Calculated properties

We ran DFT-LDA on diamond (C) and found that its volume is 5.5 A^3/atom. When it is measured, the volume is 5.67 Å³/atom (303 K, diffraction).

When 3R-WS2 (R3m, rhombohedral) (-1.6% uniaxial strain along [1-100]) is calculated with r2SCAN+D3(BJ), the volume is 17.8 A^3/atom. Measurements on unstrained WS2 (R3m) find a volume of 17.74 Å³/atom (diffraction).